Calculated properties

## AgAsO3 (space group R-3)
r²SCAN results
formation energy per atom: -0.99 eV atom⁻¹

## CLu2Sn (space group P63/mmc)
r²SCAN results
C p partial density of states at the Fermi level: 0.004 per eV per atom of any kind

## KNaTe5 (space group Cmcm)
r2SCAN+rVV10 results
formation energy per atom: -0.52 eV atom⁻¹

## KLiF2 (space group P4/nmm)
r2SCAN0 results
theoretical smallest valence-to-conduction band separation at the same k-point: 10.48 eV
density: 2.71 g/cm^3
formation energy with respect to competing phases: 7 meV per atom

## RbNa5As2 (space group P-3m1)
r2SCAN+rVV10 results
density: 2.64 g/cm^3
formation energy with respect to competing phases: 34 meV per atom
E_coh per atom: 2.07 eV atom⁻¹

## I3Sn (space group R3)
r2SCAN+rVV10 results
atomic volume: 40.5 Å³/atom

## BaSiO2Cl2 (space group P63/mmc)
r2SCAN+rVV10 results
formation energy per atom: -2.98 eV atom⁻¹

## H2PRb2 (space group Imm2)
r²SCAN results
formation energy per atom: -0.33 eV atom⁻¹

## ordered Zr0.75Ti0.25O2 (space group I-42m)
r²SCAN results
net magnetization: 0.00 μB per atom

## Sb2TeSe2 (space group P21/m)
r2SCAN+rVV10 results
atomic volume: 30.4 Å³/atom
experiment: Sb2TeSe2 (R3m): volume 28.79 Å³/atom (diffraction)

## CsLu6S11Sb (space group Pm), gap: HSE06, wavelength: 589, thickness: 500
r2SCAN+rVV10 with independent particles and HSE06's gap results
electronic contribution to the relative permittivity at the independent-particle level: 6.22

## Li6LuP3 (space group P-3m1)
r²SCAN results
net magnetization: 0.00 μB per atom

## HfS4Se2Zr2 (space group P-3m1)
r2SCAN+rVV10 results
net magnetization: 0.00 μB per atom

## ZnPdF6 (space group R-3)
r2SCAN+rVV10 results
density: 5.08 g/cm^3
formation energy with respect to competing phases: -80 meV per atom
E_coh per atom: 3.36 eV atom⁻¹
experiment: density 4.9 g/cm³ (LiSbF6 type, X-ray)

## FeITe (space group I212121)
r2SCAN+rVV10 results
maximum local magnetic moment: 3.40 μB
magnetization: 0.00 T
energy advantage of parallel spin alignment over the best alternative arrangement: -370.8 meV per magnetic atom

## AsI3 (space group R-3)
HSE06+D3 results
theoretical band gap: 2.77 eV
experiment: band gap 2.31 eV (90 K, indirect, optical absorption)